DFT results

PBEsol predicts that Na2SiO3 (space group Cmc21) has a volume of 12.9 Å³ per atom. When Na2SiO3 (Cmc21) is measured, the volume is 12.58 Å³/atom (diffraction). PBEsol gives ZrS2 (space group Pca21) a volume of 19.4 Å³ per atom. PBE+D3(BJ) predicts that ZrTaSnS6 (space group Cm) has a volume of 21.2 Å³ per atom. MACE-MPA-0+D3(BJ) (machine-learned potential) predicts that ordered In0.125Ga0.625Al0.25P0.75Sb0.25 (space group Pm) has a volume of 22.6 Å³ per atom.